CuAu-ordered AlInAs2 (P-4m2) (+2.4% biaxial strain in the (001) plane, other dimensions held) was studied in DFT (PBEsol), where its calculated bandgap equals 0.38 eV.

β-silicon carbide (-0.5% biaxial strain in the (001) plane) was studied in PBE+D3(BJ), where its calculated bandgap equals 1.32 eV. As measured, unstrained SiC (beta, F-43m) has a band gap of 2.4 eV.

Within DFT (PBE), Co3Cu2 (C2/m) (-0.8% biaxial strain in the (100) plane) is found to have a calculated bandgap of 0.00 eV.

Mo3CrCN3 (Pm) (at 1.5 GPa) was studied in DFT (PBEsol), where its calculated bandgap equals 0.00 eV.

TiW2MoSi8 (Cmmm) was studied in DFT (PBEsol), where its calculated bandgap equals 0.00 eV.

InGa3Se3S (P3m1) (+1.2% biaxial strain in the (0001) plane) was studied in DFT-LDA, where its calculated bandgap equals 0.30 eV.

In2SeS (P63mc) was studied in PBE+D3(BJ), where its calculated bandgap equals 0.59 eV.

Within DFT (PBE), Sc2Ti2O7 (C2/m) (+1.5% biaxial strain in the (010) plane, other dimensions held) is found to have a calculated bandgap of 3.66 eV.

Mg2ZnO3 (P-3m1) (-1.6% biaxial strain in the (0001) plane) was studied in HSE06@PBE, where its calculated bandgap equals 5.10 eV.

Li2TaAsO6 (P4/m) (on the lattice of Li2TaNbO6) was studied in HSE06 hybrid DFT, where its calculated bandgap equals 1.49 eV.

Within r²SCAN+rVV10, Cr2O3 (R-3c) (+2% biaxial strain in the (10-10) plane) is found to have a calculated bandgap of 2.38 eV. Experimentally, unstrained Cr2O3 (R-3c) has a band gap of 3.3 eV (crystalline).

MgZn4S5 (I-4m2) was studied in DFT (PBE), where its calculated bandgap equals 2.21 eV.

Within DFT-LDA, boron nitride (Fmm2) is found to have a calculated bandgap of 3.16 eV. Experimentally, BN (hexagonal, P63/mmc) has a band gap of 6.0 eV.

SiGe3O8 (Cmmm) was studied in HSE06@PBE, where its calculated bandgap equals 3.90 eV.

Within PBEsol+SOC, Au3La (Fm-3m) is found to have a calculated bandgap of 0.00 eV.

Within DFT (PBEsol), MgMn4O8 (R-3m) (no spin) is found to have a calculated bandgap of 0.00 eV.

Within HSE06@PBE, Al2PAs (R3m) (+3% biaxial strain in the (0001) plane) is found to have a calculated bandgap of 1.99 eV.

Within DFT-LDA, Ca2SnGeF8 (P4mm) is found to have a calculated bandgap of 3.69 eV.

Within TPSS, InAl3B2N6 (P3m1) is found to have a calculated bandgap of 0.89 eV.

Zn4TeSe3 (P-43m) (at 4 GPa) was studied in HSE06@PBE, where its calculated bandgap equals 2.06 eV.

ZrNbCN (P4/mmm) was studied in r2SCAN meta-GGA, where its calculated bandgap equals 0.00 eV.

Within HSE06 hybrid DFT, HgMg4S3Se2 (R3m) is found to have a calculated bandgap of 1.81 eV.

Within HSE06 hybrid DFT, ZrHf2TiO8 (C222) is found to have a calculated bandgap of 4.49 eV.

Ga2PAs (P3m1) was studied in PBEsol0, where its calculated bandgap equals 2.51 eV. Measurements on GaP0.5As0.5 (alloy, F-43m) find a band gap of 2.05 eV.

WMoS2Se2 (P3m1) was studied in HSE06 hybrid DFT, where its calculated bandgap equals 1.14 eV. Experimentally, WMoS2Se2 (alloy, P63/mmc) has an optical gap of 1.74 eV (nanostructure, UV-Vis absorbance).

Na2Be3S4 (P-6m2) (+2.4% biaxial strain in the (0001) plane) was studied in GW (G0W0@PBEsol), where its calculated bandgap equals 4.16 eV.

LiAgTa2O6 (R3) was studied in r2SCAN meta-GGA, where its calculated bandgap equals 2.54 eV.

In2Ga2SSe3 (P3m1) (-2% biaxial strain in the (0001) plane) was studied in PBE+D4, where its calculated bandgap equals 0.70 eV.

Ge2Si (P3m1) was studied in HSE06 hybrid DFT, where its calculated bandgap equals 0.61 eV.

Within GW (G0W0@PBE), half-Heusler LiZnAs (F-43m) is found to have a calculated bandgap of 1.43 eV. When it is measured, the band gap is 1.5 eV (direct).

SnBi4Te7 (P-3m1) (+3.6% biaxial strain in the (0001) plane, other dimensions held) was studied in HSE06@PBE (remark: doubtful: the step to a band edge, which was taken from another method's bands, may not hold here), where its calculated bandgap equals 0.52 eV.

Within HSE06@PBE, a sheet of Ga6TeSe2S3 (+1.6% uniaxial strain along a shortest lattice vector) is found to have a calculated bandgap of 2.54 eV.